Crystal, Space group, System, Theory, Remark, top zone-centre optical mode [cm^-1], measured
rock-salt CsF, Fm-3m, at 2 GPa, PBE, without LO-TO splitting, 127, "CsF (Fm-3m): highest zone-centre phonon 127 cm⁻¹ (film, far-infrared transmission)"
Pd2ZrSi2, "I4/mmm, tetragonal", -, PET-OMAD-S (machine-learned potential), without LO-TO splitting, 548, -
WNb3, P4/mmm, -, PW91, without LO-TO splitting, 234, -
Ir2GeSi, Fm-3m, -, SevenNet-0 (machine-learned potential), without LO-TO splitting, 124, -
Al2GaN3, "P3m1, trigonal", -, PBEsol, without LO-TO splitting, 773, -
β-cristobalite SiO2, "I-42d, tetragonal", -, PBEsol, without LO-TO splitting, 1104, "SiO2 (rutile (stishovite), P42/mnm): highest zone-centre phonon 967 cm⁻¹ (Raman scattering)"
W2TaCu, "P4mm, tetragonal", -, EAM (force field), doubtful: it relaxed to a cell whose proportions differ from the given one's by over 8%; without LO-TO splitting, 209, -
Cd4Sr, "I4/mmm, tetragonal", -, MACE-MPA-0 (machine-learned potential), without LO-TO splitting, 127, -
Ga2BAs2Sb, "I-4m2, tetragonal", -, MACE-MPA-0 (machine-learned potential), without LO-TO splitting, 386, -
ordered RuGe0.5Si0.5, "Fm-3m, cubic", -, PBEsol, without LO-TO splitting, 277, -
antifluorite Li2O, -, at 2.5 GPa, PBEsol, without LO-TO splitting, 554, "Li2O (antifluorite, Fm-3m) at ambient pressure: highest zone-centre phonon 520 cm⁻¹ (powder, Raman spectroscopy)"
Bi2Mg2Ca, "P-3m1, trigonal", at 1 GPa, PBEsol, without LO-TO splitting, 239, -
Ge2Si, "I4_1/amd, tetragonal", -, PBEsol, without LO-TO splitting, 400, -
PdMgF6, R-3, -, PET-OMAD-S (machine-learned potential), without LO-TO splitting, 592, -
B2 NiAl, Pm-3m, -, LDA, without LO-TO splitting, 309, -
CdCSe3, R-3c, -, PBEsol, without LO-TO splitting, 782, -
ordered Sn0.5Ge0.5Se2, "I-4, tetragonal", -, PBEsol, without LO-TO splitting, 278, -
B2 AlIr, -, at 5 GPa, PBEsol, without LO-TO splitting, 308, -
zinc-blende GaSb, F-43m, -1% biaxial strain in the (001) plane, PBEsol, without LO-TO splitting, 224, "unstrained GaSb (zinc blende, F-43m): highest zone-centre phonon 225.6 cm⁻¹ (Raman scattering)"
ordered Sc0.5Al0.5N, "R3m, rhombohedral", -, PBEsol, without LO-TO splitting, 687, -
2H-ZnS, -, -, PET-OMAD-S (machine-learned potential), without LO-TO splitting, 337, "ZnS (F-43m): highest zone-centre phonon 277.5 cm⁻¹ (16 K, Raman scattering)"
rocksalt NaI, -, at 1 GPa, PBEsol, without LO-TO splitting, 139, "NaI (Fm-3m): highest zone-centre phonon 115 cm⁻¹ (film, far-infrared transmission)"
Li2PdSb, F-43m, -, PBEsol, without LO-TO splitting, 367, -
AlB2-type ScB2, P6/mmm, +1.6% biaxial strain in the (10-10) plane, CHGNet 0.3.0 (machine-learned potential), without LO-TO splitting, 602, -
rocksalt YSe, "Fm-3m, cubic", -, r2SCAN, without LO-TO splitting, 207, -
BeTe, "F-43m, cubic", at 6 GPa, PBEsol, without LO-TO splitting, 533, "BeTe (F-43m): highest zone-centre phonon 461 cm⁻¹ (film, Raman scattering)"
Ca2AsBr, R-3m, -, PBEsol, without LO-TO splitting, 235, -
MoGeC2, R3m, -, PBEsol, without LO-TO splitting, 661, -
Cu2TaTi, "P4/mmm, tetragonal", -, PET-OMat-S (machine-learned potential), without LO-TO splitting, 220, -
D022 Al3Ta, -, "-3.6% biaxial strain in the (110) plane, other dimensions held", EAM (force field), without LO-TO splitting, 331, -
antiperovskite CdCNi3, Pm-3m, -, PET-OMAD-S (machine-learned potential), without LO-TO splitting, 559, -
zincblende BN, -, -4.5% biaxial strain in the (001) plane, PBEsol, without LO-TO splitting, 1144, "unstrained BN (zinc blende, F-43m): highest zone-centre phonon 1055 cm⁻¹ (UV Raman)"